r²SCAN predicts that hexagonal Gd2O3 (space group P-3m1) has a calculated electronic band gap of 4.16 eV. Experiment gives Gd2O3 (bixbyite, Ia-3) a band gap of 5.3 eV. r²SCAN predicts that RbAgI2 (space group P-3m1) (at 1 GPa) has a lowest q = 0 optical phonon frequency ν_opt (minus sign if imaginary) of 48.76 1/cm. LDA predicts that 1T-PtS2 (space group P-3m1) (on the lattice of PtSe2) has a lowest q = 0 optical phonon frequency ν_opt (minus sign if imaginary) of 258.6 1/cm. LDA gives S4SnV (space group No. 10) (fixed VSnSe4 cell) a calculated electronic band gap of 0.00 eV. GGA-PBEsol predicts that MoRu (space group P-6m2) (at 5 GPa) (remark: without LO-TO splitting) has a highest-frequency Γ mode without LO–TO splitting of 177 1/cm. r²SCAN predicts that STe2V2 (space group No. 156) (under biaxial strain of -3.6% in the (0001) plane) (remark: doubtful: the cells may be in different spin or electronic states, so their differences needn't come from the stated change) has a density of states within about 0.4 eV of the Fermi energy of 0.551 states/eV per atom and a max. atomic spin moment m_s of 1.835 μB. GGA-PBE gives HgSeTeZn (space group No. 25) (under biaxial strain of +1% in the (100) plane) a V/N of 30.3 Å^3/atom. HSE06@PBE predicts that AlGaLi2O4 (space group No. 12) (under biaxial strain of +3% in the (010) plane) has a calculated minimum vertical band gap of 6.322 eV. GGA-PBEsol gives LiNbS3 (space group No. 148) (under uniaxial strain of -0.75% in the [1-100] direction) (remark: doubtful) an effective mass of electrons of 0.83 m0. rev-vdW-DF2 gives HfTe4W (space group No. 187) (P = 4 GPa) a density of states within about 0.2 eV of the Fermi energy of 0.334 states/eV per atom. LDA gives ScGa3N4 (space group Pm) (remark: doubtful: it includes the strain energy of another functional's geometry) a ΔH_f of -0.97 eV per atom. WC gives CNTiW (space group No. 164) (under biaxial strain of -1.5% in the (0001) plane) a D(E_F) of 0.675 states/eV per atom. GGA-PBE gives Fe3CoPt4Ag4 (space group Pmm2) a density of states within about 0.4 eV of the Fermi energy of 0.891 states/eV per atom, a degree of spin polarisation around E_F of -62.79 % and a max. atomic spin moment m_s of 3.201 μB. PBEsol+D3(BJ) predicts that 3C-silicon carbide (space group No. 216) has a V/N of 10.2 Å^3/atom. In experiments on it, the volume is 10.35 Å³/atom (diffraction). HSEsol gives O8SiZr3 (space group No. 123) a calculated electronic band gap of 1.79 eV. GGA-PBEsol predicts that Br3CsI3RbTi (space group No. 5) has a hole eff. mass (directional harmonic avg.) of 0.648 m0. PBE0@PBE gives CaF3Tl (space group No. 221) (fixed CsCaF3 cell) a calculated electronic band gap of 6.65 eV. GGA-PBEsol predicts that Hg2S3SeZn2 (space group No. 156) has a bulk modulus B_0 of 63 GPa. r²SCAN gives YGa4N5 (space group R-3m) (on the lattice of YSc4N5) a calculated minimum vertical band gap of 0.781 eV. GGA-PBE gives InB2Sb3 (space group P3m1) a ΔH_f of 0.38 eV per atom. GGA-PBEsol gives Ta2TiVC4 (space group C2/m) (+2.4% uniaxial strain along [010], other dimensions held) a density of states within about 0.2 eV of the Fermi energy of 0.425 states/eV per atom, a strain energy per atom of 10.06 meV/atom and a uniaxial stress σ (positive in tension) of 13.34 GPa. rev-vdW-DF2 predicts that AsPbSbSi (space group No. 160) has a lowest q = 0 optical phonon frequency ν_opt (minus sign if imaginary) of 37.49 1/cm. GGA-PBEsol predicts that CoAgCu2 (space group Pmm2) (-0.8% uniaxial strain along [001]) has a V/N of 12.5 Å^3/atom. PBE+D3(BJ) gives ordered Mg0.25Cd0.75Te (space group No. 8) (+2.4% (010) biaxial strain, out-of-plane dimension fixed) a calculated electronic band gap of 0.93 eV.